DFT results

r2SCAN gives BiTlO2 (P2_1/m) a formation energy from the elements of -1.1 eV/atom.
HSE06 gives TiVB2O6 (R-3) an atomic volume of 9 Å³/atom.
r2SCAN predicts that Ta6U2N7 (Fm-3m) has a net magnetization of 0.0 μB per atom.
r²SCAN+rVV10 predicts that SnRa2Rb4As4 (Cc) has an energy released on O2 uptake of 6.95 eV per molecule and a gravimetric O2 uptake in the first step of 5.3 %.
PBE gives BeF2 (I-4) a density ρ of 1.31 g/cc and a cohesive energy E_c of 5.23 eV/atom. In experiments on BeF2 (amorphous, vitreous), the density is 2 g/cm³. In experiments on BeF2 (cristobalite), the cohesive energy is 4.94 eV per atom.
r2SCAN predicts that RhGdC2 (Amm2) has a formation energy from the elements of -0.4 eV/atom.
r²SCANh predicts that CoCu2O4 (P-1) has a computed bandgap energy of 0.8 eV.
r2SCAN predicts that LaRh2In3 (P6/mmm) has a density ρ of 8.81 g/cc, a cohesive energy E_c of 4.23 eV/atom and a D(E_F) of 0.77 per eV per atom.
r2SCAN predicts that AgAsS2 (Cc) has an atomic volume of 21 Å³/atom. In the lab, AgAsS2 (R-3) shows a volume of 21.44 Å³/atom (diffraction).
r²SCAN+rVV10 gives Rb2Co3Se4 (Ibam) a density ρ of 4.88 g/cc, an energy above the convex hull of competing phases of -35 meV atom⁻¹ and a cohesive energy E_c of 3.77 eV/atom.
r²SCAN0 gives ordered Cs0.6Na0.2Li0.2F (Cm) a computed bandgap energy of 9.0 eV.
r2SCAN predicts that NaPF6 (P-31c) has a formation energy from the elements of -3.0 eV/atom.